formula & symmetry & case & theory & remark & heat of formation [eV per atom] & experimental value \\
\hline
PbGaMg4 & No. 227 & - & BEEF-vdW & doubtful: it includes the strain energy of another functional's geometry & -0.02 & - \\
GaRh3 & No. 139 & - & RPA@PBEsol & doubtful: it includes the strain energy of another functional's geometry & -0.35 & - \\
calcium metavanadate & No. 123 & - & LDA & doubtful: it includes the strain energy of another functional's geometry & -2.89 & CaV2O6 (C2/m): formation enthalpy -2329 kJ/mol (298 K, Kubaschewski's thermochemical tables) \\
In4Al3N7 & R3m & - & PET-OMAD-S (machine-learned potential) & - & -0.37 & - \\
Nb4ZrC4 & I4/m & - & MACE-MPA-0 (machine-learned potential) & - & -0.66 & - \\
Ga7NAs6 & No. 160 & - & GGA-PBEsol & - & -0.21 & - \\
GaAlMg4O7 & No. 194 & - & r²SCAN & - & -2.78 & - \\
HfSi3C4 & No. 38 & Imm2 atomic arrangement with 42% mixed pairs & r²SCAN & - & -0.17 & - \\
Co2Si3 & No. 164 & - & GGA-PBEsol & - & -0.59 & - \\
Sr4TeSe3 & No. 74 & - & MS0 & doubtful: it includes the strain energy of another functional's geometry & -2.12 & - \\
wurtzite HgSe & P63mc & - & GGA-PBEsol & - & -0.20 & HgSe (α, F-43m): formation enthalpy -57.011 kJ/mol (298 K) \\
In4Sr4AsP3 & No. 6 & - & SG4 & doubtful: it includes the strain energy of another functional's geometry & -0.70 & - \\
Na3OsS4 & I4/mmm & - & GGA-PBEsol & - & -0.43 & - \\
AlCoRuMo & No. 47 & - & GGA-PBEsol & - & -0.17 & - \\
Hg3Pt2Se2Te3 & No. 12 & - & PET-OMat-S (machine-learned potential) & - & -0.16 & - \\
Ag2Mg2SrBa & No. 63 & - & GGA-PBEsol & - & -0.20 & - \\
cubic inverse perovskite Sr3SiO & - & - & HSE & doubtful: it includes the strain energy of another functional's geometry & -1.35 & - \\
Mo3HfS6Te2 & No. 156 & - & HSE06+D3(BJ) & doubtful: it includes the strain energy of another functional's geometry & -0.93 & - \\
Cr2Sc2Pb3As2O5 & No. 139 & - & GGA-PBEsol & - & -1.51 & - \\
Al4Ga2N3As3 & No. 8 & - & HSE & doubtful: it includes the strain energy of another functional's geometry & -0.56 & - \\
Ge3Se2Te & No. 156 & - & rev-vdW-DF2 & - & -0.20 & - \\
Sr2ZrTaO6 & Fm-3m & - & GGA-PBEsol & - & -3.15 & - \\
ScTeCl & No. 59 & - & r²SCAN & doubtful: it includes the strain energy of another functional's geometry & -1.86 & - \\
Mn2RuC6P6 & P-31m & - & WC & doubtful: it includes the strain energy of another functional's geometry & 1.17 & - \\